Calculated properties

TiZrHf₂O₈ in P-4m2
functional: DFT (r2SCAN)
calculated smallest direct gap: 2.713 eV

TaSi in Fm-3m
functional: MACE-MPA-0 (machine-learned potential)
remark: without LO-TO splitting
top optical phonon: 301 cm-1

Cd₂SSe in P3m1
functional: r2SCAN+D3(BJ)
calculated smallest direct gap: 1.052 eV

rock-salt NbC in Fm-3m
functional: WC
volume: 11.1 Å³/atom
experimental value: volume = 11.16 Å³/atom (diffraction)